1. RuAgGaAl (F4̄3m): PBEsol bulk modulus 163 GPa
2. Pb2CdSnS4 (R-3m): PBEsol volume 23.6 Å³/atom
3. B2PAs (P-4m2), +3% shear strain between [100] and [001]: GFN1-xTB (tight binding) energy relative to the unstrained cell 5.463 meV/atom, shear stress 4.656 GPa
4. SnPtS₄ (P3̄m1), uniaxial [11̄00] strain of +3%: r2SCAN+D3(BJ) mean transverse strain -1.094 %
5. Sn₂Ge₃Si₃ (Amm2): PBEsol bulk modulus 66 GPa
6. Ni₂Cu₂Ge (P3̄m1): HSE06 (remark: doubtful: it includes the strain energy of another functional's geometry) formation energy 0.03 eV/atom
7. ScZr₃Ga₂ (P4̄m2): MACE-MPA-0 (machine-learned potential) formation energy -0.39 eV/atom
8. Ga5PSb4 (I-4): vdW-DF-cx formation energy -0.16 eV/atom
9. zinc-blende aluminum monophosphide (F4̄3m): WC volume 20.5 Å³/atom
10. Ag₄SrAs₂ (R3̄m): AM05 volume 20.2 Å³/atom
11. VCr₇ (I4/mmm): PET-OMat-S (machine-learned potential) elastic constant C44 83.27 GPa, Poisson's ratio (Hill average) 0.288, longitudinal speed of sound in a polycrystal 6.986 km/s, transverse speed of sound in a polycrystal 3.809 km/s, elastic Debye temperature 556.8 K
12. stannite-type Cu₂HgSnSe₄, [001]–[110] shear strain: +3%: r2SCAN (remark: without LO-TO splitting) highest zone-center phonon frequency 229 cm-1
13. BiSc₃S₂Te₄ (R3m): LDA (remark: doubtful: it includes the strain energy of another functional's geometry) formation energy -1.08 eV/atom
14. InGa₂BAs₄ (Pmm2): MACE-MPA-0 (machine-learned potential) lowest optical phonon at the zone centre (negative if imaginary) 51.21 cm⁻¹
15. Ta₂VC₃ (P4/mmm): HISS calculated band gap 0.00 eV
16. Cd₅HgTe₆ (P3m1): PBEsol (remark: doubtful: the gap is so narrow that the bands may be inverted) mean electron effective mass 0.03 m_e
17. ZrPSe (Immm): optPBE-vdW formation energy -1.18 eV/atom
18. RbAlSi (P6₃/mmc): rMGGAC mean electron effective mass 0.31 m_e
19. CaAuCuSi2 (I-4m2): SOGGA11 volume 18.4 Å³/atom
20. Ni₃In₂Te₂ (R3̄m): LDA (remark: doubtful: it includes the strain energy of another functional's geometry) formation energy -0.05 eV/atom
21. PbBiVO5 (P-1), -1.5% uniaxial strain along [001], other dimensions held: HSE06 calculated band gap 3.95 eV
22. Au₂GeTe₃ (Imm2): LDA (remark: doubtful: it includes the strain energy of another functional's geometry) formation energy 0.01 eV/atom
23. Mn₄ZnSSeTe₃ (Cm): PBEsol (remark: not the ground state) calculated band gap 0.00 eV
24. PbHfO₃ (lead hafnium oxide) (R3̄): HSE06 (remark: doubtful: it relaxed to a cell whose proportions differ from the given one's by over 8%) calculated band gap 4.15 eV; vs observed: PbHfO3 (perovskite, Pbam): band gap = 3.4 eV (optical measurement)
25. Hf₂GaC (R3̄m), uniaxial [112̄0] strain of +0.75%: PBEsol calculated band gap 0.00 eV
26. Sb2Te2SeS (P-1): PBEsol density 5.894 g/cm³, mean distance to the nearest neighbour 2.615 Å, lattice constant a 7.315 Å, lattice constant b 7.549 Å, lattice constant c 7.769 Å, mean distance from Se to its 3 nearest neighbours 2.793 Å
27. CaCdAsH (P63mc), +1.5% uniaxial strain along [11-20], other dimensions held: PBEsol lowest optical phonon at the zone centre (negative if imaginary) 58.99 cm⁻¹
28. AlInTe₂ (P4/mmm): PBEsol+D3(BJ) density of states within about 0.4 eV of the Fermi level 0.376 states/eV per atom, energy of mixing from InTe and AlTe in the Fm-3m structure 39.36 meV/atom
29. La₃YIn₄S₁₂ (Pm): r2SCAN static dielectric constant 23.1
30. Ca₆Ge₂O (Fm3̄m): SG4 volume 24.0 Å³/atom
31. Rb₂As₂Cl₃F₅ (P1): HSE06 (remark: doubtful) mean electron effective mass 2.00 m_e
32. K (elemental potassium) (Im3̄m), under biaxial strain of +2% in the (001) plane: HSE06 density of states within about 0.2 eV of the Fermi level 0.659 states/eV per atom, mean Fermi velocity 9.608 10⁵ m/s